Computed values

Na2Zn(SeO4)2·2H2O (P-1) / r²SCAN / static permittivity 7.8
La2Te4O11 (C2/c) / r²SCAN / static permittivity 21.0
copper manganese indium selenide CuMn2InSe4 (I-42m) / r2SCAN+rVV10 and HSE06 / static permittivity 9.0
LaSc(BO3)2 (R-3) / r²SCAN / static permittivity 17.1
ordered Cd0.6Zn0.4Te0.2Se0.8 (Imm2) / r2SCAN and r2SCAN+rVV10 / static permittivity 10.2
magnesium zinc molybdenum nitride MgZn2MoN4 (I-42m) / r²SCAN / static permittivity 13.0
scandium chromium vanadium oxide Sc2CrVO6 (R3) / PBEsol+U / static permittivity 17.2
ZrGeTeSe3 (Cmc21) / r2SCAN and r2SCAN+rVV10 / static permittivity 13.8
ordered Hf0.5Zr0.5O2 (P21/c) / r²SCAN / static permittivity 30.3 [expt.: Hf0.5Zr0.5O2 (ferroelectric orthorhombic, Pca21): static permittivity = 40 (film, 10 nm, C-V measurement)]
La6Ge2RuS14 (P3) / r²SCAN / static permittivity 16.3
barium copper oxide Ba2Cu2O5 (Pna21) / r²SCAN / static permittivity 11.3
GaSiAsSe (P3m1) / r2SCAN and r2SCAN+rVV10 / static permittivity 9.5